Computed values

Formula; Space group; System; Theory; Average volume per atom [Å³ per atom]; experiment
LaLu3S8; P1; -; vdW-DF2; 25; -
KBr3; P-1; -; PET-OMAD-S (machine-learned potential); 37; -
Ag2SrGeCl6; R3; -; r²SCAN; 27; -
BaCu2Al3; P6/mmm; -; GGA-PBEsol; 19; -
L10 AuCu; P4/mmm; +2% [110] uniaxial strain; TPSS; 14; unstrained AuCu (P4/mmm): volume = 14.39 Å³/atom (diffraction)
Mg6SSe2Te3; Pm; -; GGA-PBEsol; 29; -
Cu2SnCl6; R3; ε_biax = +3% in the (0001) plane; PET-OMAD-S+D3(BJ) (machine-learned potential); 22; -
CrCo2; Fmmm; -; HSE; 10; -
RuCu3; Cmmm; -; HSE; 12; -
Sc4Au3; R-3m; -; GGA-PBEsol; 21; -
YZr2Au; P4mm; -; LDA; 22; -
TaSiSb; P4/nmm; -; rev-vdW-DF2; 19; -
Ca2EuLa3Zn3In3; Imm2; -; GGA-PBEsol; 27; -
CsRbV2N4; F-43m; -; SevenNet-0 (machine-learned potential); 18; -
AlInGa2As3Sb; Amm2; -; LDA; 25; -
KLiSeO4; F-43m; -; r²SCAN; 18; -